According to r2SCAN, Nb2CoAl3 in R-3m has an incompressibility of 173 GPa.
At the PET-OMat-S (machine-learned potential) level, trigonal Cd3ZnSTe3 in P3m1 shows an incompressibility of 38 GPa.
At the PBEsol level, trigonal Mg3Cd3S2Te4 in P3m1 shows an incompressibility of 43 GPa.
At the PBEsol level, La4Li4SiGe3 in C2 shows an incompressibility of 52 GPa.
At the PBEsol level, orthorhombic Pt3TcO6 in Cmmm shows an incompressibility of 249 GPa.
According to r2SCAN, trigonal Bi2ThLi2 in P-3m1 has an incompressibility of 39 GPa.
According to PBEsol, LaTlTe2 in R-3m has an incompressibility of 33 GPa.
According to PBEsol, tetragonal AuOsSc2 in P4/mmm has an incompressibility of 140 GPa.
According to PBEsol, hexagonal WCdN2 in P6_3/mmc (fixed ZnWN2 cell) has an incompressibility of 460 GPa.
According to r2SCAN, rhombohedral GdRbTe2 in R-3m has an incompressibility of 29 GPa.
At the MACE-MPA-0 (machine-learned potential) level, hexagonal Ga3NiSc3Ge2 in P-62m shows an incompressibility of 94 GPa.
When FeSi (P213) is measured, the bulk modulus is 172 GPa (B20, powder, X-ray diffraction in multianvil apparatus). At the PBEsol level, ε-FeSi in P213 shows an incompressibility of 239 GPa.
At the PBEsol level, orthorhombic Al2GaCo in Cmcm shows an incompressibility of 118 GPa.
At the r2SCAN level, tetragonal Ni2CoTi in P4/mmm (fixed TiNi2Pd cell) shows an incompressibility of 119 GPa.
According to PET-OMAD-S+D3(BJ) (machine-learned potential), trigonal PtSnS4 in P3m1 (remark: doubtful: it relaxed to a cell whose proportions differ from the given one's by over 8%) has an incompressibility of 61 GPa.
At the PBEsol level, orthorhombic SnAg2Pd3 in Cmmm shows an incompressibility of 152 GPa.
According to PBEsol, cubic CdSn3S4 in Pm-3m (fixed Sn3ZnS4 cell) has an incompressibility of 75 GPa.
At the EAM (force field) level, hexagonal Ni5Pd in P-62m shows an incompressibility of 154 GPa.
According to SevenNet-0 (machine-learned potential), orthorhombic PdRb2F3Cl in Amm2 has an incompressibility of 15 GPa.
At the PET-MAD-S 1.6 (machine-learned potential) level, rhombohedral ZnFr4P2 in R-3m shows an incompressibility of 17 GPa.
At the PBEsol level, tetragonal NpNa4O5 in I4/m shows an incompressibility of 50 GPa.
According to HSE06+D3(BJ), TiP4 in Cmmm has an incompressibility of 128 GPa.
According to MACE-MPA-0 (machine-learned potential), rhombohedral CaPb2B6O12 in R-3 has an incompressibility of 39 GPa.
According to PBEsol, Zn5SeTe4 in I-4m2 has an incompressibility of 53 GPa.